Computed values

1. tetragonal lanthanum iridium germanide LaIrGe3 (I4mm): DFT (PBEsol) volume 19.6 Å³ per atom
2. orthorhombic C5H3I2N (Fmm2), P = 3 GPa: r2SCAN+D3(BJ) volume 13.7 Å³ per atom [expt.: C5H3I2N (Fmm2) at ambient pressure: volume 16.30 Å³/atom (148 K, diffraction)]
3. trigonal thallium ruthenium chromium oxide TlRuCrO6 (P312): DFT (PBEsol) (remark: doubtful) volume 11.7 Å³ per atom
4. rhombohedral Mg7S5Se2 (R-3m), -2.4% equibiaxial strain in (0001): hybrid DFT (HSE06) volume 17.6 Å³ per atom